Tl3Fe2S4 (Pnma): calculated and measured properties

Volume
- calculated, DFT (r2SCAN): 25.15 Å³/atom
- lab: 24.50 Å³/atom (diffraction)